{"compound": "GeNbTi", "space_group": "P-62m", "method": "PET-OMAD-S (machine-learned potential)", "formation enthalpy [eV per atom]": -0.63}
{"compound": "weberite-type La3O7Ta", "method": "GW (G0W0 from r2SCAN)", "calculated lowest direct bandgap [eV]": 5.406, "experiment": "band gap = 4.6 eV (orthorhombic weberite)"}
{"compound": "AlBN2", "space_group": "Pmn2_1", "system": "-1% biaxial strain in the (001) plane", "method": "PET-MAD-S 1.6+D3(BJ) (machine-learned potential)", "average volume per atom [A^3/atom]": 7.8}
{"compound": "CdPS2Se", "space_group": "C2/m", "method": "PBEsol+D3(BJ)", "average volume per atom [A^3/atom]": 21.4}
{"compound": "ordered Cd0.2Hg0.8Se0.8Te0.2", "space_group": "I-4m2", "method": "HISS", "average volume per atom [A^3/atom]": 29.9}
{"compound": "hexagonal diamond Si", "space_group": "P63/mmc", "system": "+1% biaxial strain in the (11-20) plane", "method": "TASK", "calculated lowest direct bandgap [eV]": 1.767, "experiment": "unstrained Si (diamond, Fd-3m): smallest direct gap = 3.35 eV (0 K, at zone centre)"}
{"compound": "AlIn6N7", "space_group": "R3m", "method": "PBEsol", "arithmetic mean of the Voigt and Reuss shear moduli [GPa]": 55.83, "VRH-averaged elastic modulus E [GPa]": 148.1, "elastic constant C11 [GPa]": 230.9, "elastic constant C12 [GPa]": 101.4, "elastic constant C13 [GPa]": 86.10, "elastic constant C33 [GPa]": 270.1}
{"compound": "InNi4Sc", "space_group": "Cmmm", "method": "r2SCAN+rVV10", "calculated E_gap [eV]": 0.00}
{"compound": "ordered MgS0.6Se0.2Te0.2", "space_group": "Imm2", "system": "+2.25% shear strain between [100] and [010]", "method": "PBEsol", "εs": 7.3}
{"compound": "ordered Na0.5Li0.5GaS2", "space_group": "I-4", "method": "r2SCAN+D3(BJ)", "hole conductivity effective mass (directional harmonic mean) [m_e]": 0.715}
{"compound": "Be3S5Se3Zn5", "space_group": "P3m1", "method": "PET-OMat-S+D3(BJ) (machine-learned potential)", "remark": "without LO-TO splitting", "maximum zone-center phonon frequency (no LO-TO splitting) [1/cm]": 625}
{"compound": "CaInMgSc", "space_group": "F-43m", "method": "WC", "electronic DOS in a window of about ±0.2 eV centered on the Fermi energy [states/eV per atom]": 0.678, "average Fermi velocity [10⁵ m/s]": 2.928}
{"compound": "Ni2O6SbSc", "space_group": "R3", "system": "-1.5% biaxial strain in the (11-20) plane, other dimensions held", "method": "HSE06", "remark": "not the ground state", "highest spin moment of any atom [μ_B]": 1.734, "strain energy Es [meV/atom]": 6.849, "average in-plane normal stress (+ tensile, − compressive) [GPa]": -6.988, "experiment": "unstrained Ni2O6SbSc (R3): ordered moment = 1.72 μB (for Ni, 4 K, neutron powder diffraction)"}
{"compound": "CaZnPH", "space_group": "R-3m", "method": "AM05", "remark": "doubtful: it includes the strain energy of another functional's geometry", "formation enthalpy [eV per atom]": -0.68}
{"compound": "AuMoPtTa", "space_group": "Pmmm", "method": "r²SCAN", "lowest Γ-point phonon frequency excluding acoustic modes (imaginary reported as negative) [1/cm]": 73.95}
{"compound": "CrFe2Pd2", "space_group": "I4/mmm", "system": "at 4.5 GPa", "method": "optB88-vdW", "remark": "doubtful", "net magnetic moment μ [Bohr magnetons per atom]": 0.66}